Q: What does PET-MAD-S 1.6 (machine-learned potential) give for Sn₂SiC₂ (R3m, No. 160) (remark: without LO-TO splitting)?
A: The highest-frequency Γ mode without LO–TO splitting is 1158 cm⁻¹.

Q: What does PBE+D4 give for aluminum nitride (AlN) (Fm3̄m, No. 225) (-1.6% isotropic strain within the (111) plane) (remark: without LO-TO splitting)?
A: The highest-frequency Γ mode without LO–TO splitting is 515 cm⁻¹.
When AlN (F-43m) is measured, the highest zone-centre phonon is 646 cm⁻¹ (film, infrared spectroscopic ellipsometry).

Q: What does DFT (PBE) give for CuBiSCl₂ (Cmcm, No. 63) (-1% [010] uniaxial strain) (remark: without LO-TO splitting)?
A: The highest-frequency Γ mode without LO–TO splitting is 310 cm⁻¹.

Q: What does PET-OMat-S (machine-learned potential) give for Zr₂Si₄CGe₅ (P3m1, No. 156) (remark: without LO-TO splitting)?
A: The highest-frequency Γ mode without LO–TO splitting is 681 cm⁻¹.

Task: estimate the PET-OMat-S (machine-learned potential) result for a two-dimensional structure of Bi₂Te₂S (+2.4% uniaxial strain along the shortest lattice vector) (remark: without LO-TO splitting).
Answer: highest-frequency Γ mode without LO–TO splitting 219 cm⁻¹

Q: What does MACE-MPA-0 (machine-learned potential) give for Pt₇Rh (P4/mmm, No. 123) (remark: without LO-TO splitting)?
A: The highest-frequency Γ mode without LO–TO splitting is 179 cm⁻¹.

Task: estimate the DFT (LDA) result for HfCo2 (Fd-3m) (at 6 GPa) (remark: without LO-TO splitting).
Answer: highest-frequency Γ mode without LO–TO splitting 359 cm⁻¹

Task: estimate the MACE-MPA-0 (machine-learned potential) result for Sn4PbGe5 (R3m) (remark: without LO-TO splitting).
Answer: highest-frequency Γ mode without LO–TO splitting 227 cm⁻¹

Q: What does PET-MAD-S 1.6 (machine-learned potential) give for TaW₂MoSi₈ (P2/m, No. 10) (remark: without LO-TO splitting)?
A: The highest-frequency Γ mode without LO–TO splitting is 417 cm⁻¹.

Q: What does PET-OMat-S (machine-learned potential) give for iron orthoniobate (FeNbO₄) (Cmmm, No. 65) (remark: not the ground state; without LO-TO splitting)?
A: The highest-frequency Γ mode without LO–TO splitting is 769 cm⁻¹.
In the lab, FeNbO4 (monoclinic, ordered wolframite type, P2/c) shows a highest zone-centre phonon of 818 cm⁻¹ (powder, Raman).

Q: What does GFN1-xTB (tight binding) give for tungsten trisulphide (WS₃) (Pm3̄m, No. 221) (+2.4% isotropic strain within the (111) plane) (remark: without LO-TO splitting)?
A: The highest-frequency Γ mode without LO–TO splitting is 407 cm⁻¹.

Task: estimate the SevenNet-l3i5 (machine-learned potential) result for LaScAl₂O₆ (Fm3̄m, No. 225) (remark: without LO-TO splitting).
Answer: highest-frequency Γ mode without LO–TO splitting 797 cm⁻¹

Q: What does PET-OMat-S (machine-learned potential) give for TaZn₃ (Pm3̄m, No. 221) (remark: without LO-TO splitting)?
A: The highest-frequency Γ mode without LO–TO splitting is 212 cm⁻¹.

Q: What does SevenNet-l3i5 (machine-learned potential) give for Lu₃AlO₆ (Pm, No. 6) (remark: without LO-TO splitting)?
A: The highest-frequency Γ mode without LO–TO splitting is 698 cm⁻¹.

Q: What does CHGNet 0.3.0 (machine-learned potential) give for Cd₂AsCl (P3m1, No. 156) ((0001) in-plane biaxial strain of -3.6%, no out-of-plane cell relaxation) (remark: without LO-TO splitting)?
A: The highest-frequency Γ mode without LO–TO splitting is 143 cm⁻¹.

Task: estimate the PET-OMAD-S (machine-learned potential) result for Mo₆IrAu (Pm3̄, No. 200) (remark: without LO-TO splitting).
Answer: highest-frequency Γ mode without LO–TO splitting 242 cm⁻¹

Task: estimate the MACE-MPA-0 (machine-learned potential) result for Fe₆PtNi (P4/mmm, No. 123) (remark: without LO-TO splitting).
Answer: highest-frequency Γ mode without LO–TO splitting 258 cm⁻¹

Task: estimate the PET-MAD-S 1.6 (machine-learned potential) result for YInSnMoS8 (I-4m2) (remark: without LO-TO splitting).
Answer: highest-frequency Γ mode without LO–TO splitting 504 cm⁻¹

Task: estimate the DFT (PBEsol) result for MgHgZnS3 (P3m1) (-2.4% biaxial strain in the (0001) plane) (remark: without LO-TO splitting).
Answer: highest-frequency Γ mode without LO–TO splitting 377 cm⁻¹

Q: What does MACE-MPA-0 (machine-learned potential) give for In₂GaAlO₆ (P6̄m2, No. 187) (remark: without LO-TO splitting)?
A: The highest-frequency Γ mode without LO–TO splitting is 685 cm⁻¹.

Q: What does DFT (LDA) give for tantalum arsenide (TaAs) (I4₁md, No. 109) (-1.5% isotropic strain within the (001) plane) (remark: without LO-TO splitting)?
A: The highest-frequency Γ mode without LO–TO splitting is 273 cm⁻¹.
In experiments on TaAs (I41md), the highest zone-centre phonon is 261 cm⁻¹ (at room temperature, by polarised Raman scattering, on a single crystal).

Task: estimate the DFT (PBEsol) result for NaBiZr2O6 (R3) (+1% biaxial strain in the (10-10) plane) (remark: without LO-TO splitting).
Answer: highest-frequency Γ mode without LO–TO splitting 755 cm⁻¹

Q: What does PET-OMAD-S (machine-learned potential) give for AlCu (P4/mmm) (remark: doubtful: it relaxed to a cell whose proportions differ from the given one's by over 8%; without LO-TO splitting)?
A: The highest-frequency Γ mode without LO–TO splitting is 263 cm⁻¹.

Task: estimate the DFT (PBEsol) result for ScInAl₂O₆ (R3, No. 146) (-2% isotropic strain within the (112̄0) plane) (remark: without LO-TO splitting).
Answer: highest-frequency Γ mode without LO–TO splitting 714 cm⁻¹